Within PBEsol, tetragonal RbMnSb [#129] is found to have a largest spin moment on one atom of 3.769 μB, a magnetocrystalline anisotropy (positive for an easy axis) of 0.160 meV/atom, a magnetocrystalline anisotropy per volume (positive for an easy axis) of 0.859 MJ/m³ and an orbital moment of the most magnetic element of 0.046 μB. Experimentally, it has an ordered moment of 4.22 μB (for Mn, at 9.9 K, by neutron diffraction). Within r2SCAN, cubic Hf₄BC₃ [#221] (uniaxial strain ε = +2.4% along [111]) is found to have a density of states within about 0.2 eV of the Fermi level of 0.254 states/eV per atom and a uniaxial stress, positive in tension of 9.087 GPa. trigonal Sr₃In₃Ge₂TaO₁₄ [#150] was studied in SCAN (remark: doubtful: it includes the strain energy of another functional's geometry), where its energy of formation equals -2.5 eV per atom. orthorhombic CoPt₆Cu₅ [#71] was studied in PET-OMat-S (machine-learned potential), where its energy of formation equals -0.1 eV per atom. Within BEEF-vdW, orthorhombic Pd₂In₃Bi [#42] is found to have a density of states within about 0.2 eV of the Fermi level of 0.417 states/eV per atom. ZnAl4Sb4S [R3m] was studied in rSCAN (remark: doubtful: it includes the strain energy of another functional's geometry), where its energy of formation equals -0.4 eV per atom. Within SevenNet-0 (machine-learned potential), a sheet of PbFI (-1% uniaxial strain in its plane, at right angles to a shortest lattice vector) is found to have an energy relative to the unstrained cell of 0.324 meV/atom and a uniaxial stress, positive in tension of -0.344 N/m. Within vdW-DF, orthorhombic Mn₄P₂O₉ [#62] is found to have a hole mass (harmonic mean over directions) of 2.416 m_e and a largest spin moment on one atom of 4.596 μB. Within WC, monoclinic RuFeP₄ [#10] ((001) in-plane biaxial strain of -1%) (remark: doubtful: the gap is so narrow that the bands may be inverted) is found to have a mean electron mass of 1.15 electron masses. Within LDA, Zn2SnSiO6 [R3] is found to have a mean electron mass of 0.25 electron masses. hcp Ta [P63/mmc] was studied in LAK (remark: doubtful), where its mean Fermi velocity equals 4.609 10⁵ m/s. Within r2SCAN, In5BP3Sb3 [P3m1] is found to have a reflectance at 589 nm of 37.10 %, a refractive index at 589 nm of 3.838, an extinction coefficient at 589 nm of 1.000, a refractive index at 193 nm of 1.059 and an extinction coefficient at 193 nm of 2.300. tetragonal Sc₅MnPd₄ [#123] (ferromagnetically ordered) was studied in HSE06, where its density of states within about 0.4 eV of the Fermi level equals 0.521 states/eV per atom and its spin polarisation near the Fermi level equals -9.17 %. tetragonal La₁₂Pb₃Al [#123] was studied in PBEsol, where its volume equals 31 Å³ per atom. cubic AgCuF₃ [#221] was studied in PET-OMat-S (machine-learned potential), where its volume equals 13 Å³ per atom. IrNiSi4 [R-3m] (-0.8% uniaxial strain along [0001]) was studied in LDA, where its volume equals 14 Å³ per atom. rhombohedral Sc₄RuNi₂Zn [#166] was studied in WC (remark: doubtful: it includes the strain energy of another functional's geometry), where its energy of formation equals -0.5 eV per atom. Within PBEsol, monoclinic SnPb₅S₃Te₃ [#8] (remark: doubtful: the gap is so narrow that the bands may be inverted) is found to have a hole mass (harmonic mean over directions) of 0.152 m_e. Ni2In-type Mn2Sn [P63/mmc] (spins ferromagnetic) was studied in r2SCAN-L (remark: doubtful: it includes the strain energy of another functional's geometry), where its energy of formation equals 0.1 eV per atom. Within r2SCAN+rVV10, monoclinic LiBiS [#11] is found to have an energy of formation of -0.8 eV per atom. Within vdW-DF2, TaMoSSe3 [P-3m1] (at 8 GPa) is found to have a volume of 21 Å³ per atom. tetragonal Mo₂Au [#139] (pressure: 20 GPa) was studied in HSE06, where its density of states within about 0.2 eV of the Fermi level equals 0.477 states/eV per atom and its mean Fermi velocity equals 7.342 10⁵ m/s. Within PBEsol, triclinic Mg₂ZnCoF₈ [#2] (under +1.12% shear between [100] and [001]) is found to have a net moment of 0.2 μB per atom. Within r2SCAN, orthorhombic ordered Hf₂In₀.₅Ga₀.₅ [#65] (uniaxial strain ε = +2.4% along [010]) is found to have a volume of 21 Å³ per atom. tetragonal Sr₂NiO₄ [#139] (ferromagnetic (110) planes stacked antiferromagnetically) was studied in r2SCAN, where its density of states within about 0.4 eV of the Fermi level equals 0.941 states/eV per atom and its largest spin moment on one atom equals 0.000 μB. Within r2SCAN, monoclinic RbSc₅Te₈ [#12] (uniaxial strain ε = -1% along [100]) is found to have a longest distance from Rb to its first shell of neighbours of 4.193 Å and a mean transverse strain of 0.265 %. Sn3S4Te2 [P3m1] (on the lattice of Zr3S4Te2) was studied in r2SCAN+D3(BJ), where its density of states within about 0.2 eV of the Fermi level equals 0.235 states/eV per atom. Within HSE06, tetragonal Ca₂Rh [#139] is found to have a bulk modulus of 31 GPa. Within r2SCAN, triclinic FeGe₂F₆ [#2] ((001) in-plane biaxial strain of -3%) is found to have a net moment of 0.4 μB per atom. TeSe3O [P1] (-1.5% biaxial strain in the (001) plane) was studied in PBEsol, where its volume equals 23 Å³ per atom. Within r2SCAN, rhombohedral Y₃VO₆ [#146] (remark: doubtful: the run may have ended in a false, metastable or unconverged electronic or spin state) is found to have a density of states within about 0.2 eV of the Fermi level of 0.535 states/eV per atom and a spin polarisation near the Fermi level of 100 %. Within MS2, chalcopyrite ZnGeAs₂ ((100) in-plane biaxial strain of +2%) is found to have a theoretical band gap of 0.3 eV. As measured, unstrained ZnGeAs2 (I-42d) has a band gap of 1.16 eV (thermal gap, extrapolated to 0 K, conductivity).